{"compound": "TiMoN2", "space_group": "P63/mmc", "method": "DFT-LDA", "volume [Å³ per atom]": 9.5}
{"compound": "zirconium (Zr)", "space_group": "Fm-3m", "method": "EAM (force field)", "volume [Å³ per atom]": 23.3, "lab value": "Zr (Im-3m): volume 23.72 Å³/atom (diffraction)"}
{"compound": "Fe2Mo", "space_group": "P6_3/mmc", "system": "+2% (10-10) biaxial strain", "method": "EAM (force field)", "volume [Å³ per atom]": 13.4}
{"compound": "Sn3MoS8", "space_group": "P-6m2", "method": "r2SCAN+D3(BJ)", "volume [Å³ per atom]": 21.4}
{"compound": "Se3Cl2", "space_group": "P2_1/c", "system": "[100] axis strained uniaxially by -2.4%", "method": "r2SCAN+D3(BJ)", "volume [Å³ per atom]": 25.8}
{"compound": "AlB3N4", "space_group": "Pm", "method": "GFN1-xTB (tight binding)", "volume [Å³ per atom]": 8.0}
{"compound": "Mn6Rh2Zn5", "space_group": "I-42m", "method": "GGA-PBE", "volume [Å³ per atom]": 14.2}
{"compound": "La2CrO6", "space_group": "I-42m", "system": "-0.5% (001) biaxial strain", "method": "PET-OMat-S (machine-learned potential)", "volume [Å³ per atom]": 15.9, "lab value": "unstrained La2CrO6 (C2/c): volume 14.26 Å³/atom (diffraction)"}